DFT results

hybrid DFT (HSE06) predicts that HgCd2Se2S (No. 36) has a computed direct band gap of 1.20 eV and a computed electronic band gap Eg with SOC included of 1.11 eV.
DFT (r2SCAN) gives Nb7V (No. 139) a volume per atom of 17.6 Å³ per atom.
DFT (r2SCAN) predicts that Al2IrO6 (No. 58) has an elastic shear modulus of 103 GPa and a Young's modulus of 257 GPa.
DFT (r2SCAN) gives K2TaCl6 (I4/mmm) a density ρ of 3.18 g/cm³, an energy above the lowest-energy combination of other phases of 9 meV/atom and a cohesion energy of 3.83 eV atom⁻¹. Measurements on K2TaCl6 (phase not stated) find a density of 3.017 g/cm³.
r²SCAN+DMFT at 600 K with a fixed double counting, paramagnetic gives Ti2B3 (Cmcm) a DMFT gap in the paramagnetic phase of 0.0 eV, a DMFT mass enhancement of 1.13, a Sommerfeld coefficient γ per formula unit from DMFT of 3.5 mJ/(mol K²), a maximum root-mean-square z component of the instantaneous local moment in DMFT of 1.56 μ_B and a largest long-time local moment (z component, paramagnetic DMFT) of 0.09 μ_B.
r²SCAN+rVV10 predicts that Nd3Ni2Al5 (No. 127) has a density ρ of 5.72 g/cm³, an energy above the lowest-energy combination of other phases of 36 meV/atom and a density of states at the Fermi energy of 0.20 per eV per atom.
DFT (r2SCAN) predicts that Li6AgCd2 (No. 166) has a net magnetization of 0.00 Bohr magnetons per atom.
DFT (r2SCAN) predicts that CuSbTe (No. 60) has a formation energy from the elements of -0.07 eV atom⁻¹.
DFT (r2SCAN) predicts that the (001) surface of HfMn4Ni15 (P4/mmm) has a surface energy of 2.39 J m-2.
DFT (r2SCAN) predicts that Fe7Co (Im-3m) has a largest local moment of 2.82 μ_B, a magnetisation μ0M of 2.55 T, an absolute value of the spin polarization at EF of 64.2 % and an energy change from FM to the most stable non-FM ordering of 181 meV per magnetic atom.
the RPA on formation and cohesion (on r²SCAN's orbitals) predicts that CoNiSi (No. 62) (remark: from ferromagnetic hcp Co) has a ΔEf^RPA of -0.323 eV atom⁻¹.
DFT (r2SCAN) gives CaTh3N4 (Pm-3m) a volume per atom of 16.8 Å³ per atom.
DFT (r2SCAN) gives Hf4N3 (No. 160) a density ρ of 13.55 g/cm³, an energy above the lowest-energy combination of other phases of 53 meV/atom, a cohesion energy of 7.33 eV atom⁻¹ and a density of states at the Fermi energy of 0.38 per eV per atom.
r²SCAN+rVV10 gives mcbirneyite (copper(II) orthovanadate) a formation energy from the elements of -1.74 eV atom⁻¹.
DFT (r2SCAN) predicts that Ta3Nb2B6 (No. 38) has a volume per atom of 10.7 Å³ per atom.
r²SCAN+rVV10 predicts that Zn2SiO5 (Imm2) has a B0 of 103 GPa.
HSE06+D3 gives Na2PtSe2 (No. 36) a formation energy from the elements of -0.97 eV atom⁻¹.
hybrid DFT (HSE06) predicts that CaGdO2 (I41/amd) has a computed bandgap energy of 0.00 eV.
DFT (r2SCAN) gives the (212) surface plane of HfTiRu2 (No. 123) a surface energy of 2.77 J m-2.
AFQMC on cohesion (with the RPA's size correction) predicts that CaMg2P2 (No. 164) has an AFQMC cohesive energy of 3.535 eV atom⁻¹ and a proportion of the cohesion energy arising from correlation effects of 38 %.
r²SCANh predicts that PbGaO(BO3) (No. 62) has a volume per atom of 12.2 Å³ per atom. Experiment gives PbGaO(BO3) (Pnma) a volume of 12.14 Å³/atom (299 K, diffraction).
the RPA on the volume (on r²SCAN's orbitals) predicts that Mg3Ag7Hg2 (No. 123) has a RPA atomic volume of 18.15 Å³ per atom.
DFT (r2SCAN) gives K4CdP2 (No. 166) an energy released on O2 uptake of 8.63 eV per molecule and an O2 mass uptake (step 1) of 19.3 %.
DFT (r2SCAN) predicts that TaCuAl (No. 38) has a density ρ of 10.47 g/cm³, an energy above the lowest-energy combination of other phases of 36 meV/atom, a cohesion energy of 5.44 eV atom⁻¹ and a density of states at the Fermi energy of 0.40 per eV per atom.
r²SCAN+U predicts that Sn5W8O22 (No. 176) has a volume per atom of 13.8 Å³ per atom.
DFT (r2SCAN) gives the (103) surface plane of Fe3Rh (No. 123) an electron work function of 4.38 eV.
r²SCAN+rVV10 predicts that HfMoP (No. 189) has a net magnetization of 0.00 Bohr magnetons per atom.
r²SCAN+U+rVV10 predicts that Sr2CuF6 (Cmce) has a formation energy from the elements of -3.47 eV atom⁻¹.
r²SCAN+rVV10 predicts that NaHoCl4 (No. 13) has a formation energy from the elements of -2.52 eV atom⁻¹.
r²SCAN+rVV10 predicts that the (111) surface of sulvanite-type Cu3VTe4 (P-43m) (remark: may be polar) has a surface energy of 0.69 J m-2.
r²SCAN+U predicts that RbBaMnO4 (Pnma) has a volume per atom of 17.1 Å³ per atom.
r²SCAN+rVV10 predicts that Mg3ZnTe4 (P-43m) has a volume per atom of 32.0 Å³ per atom.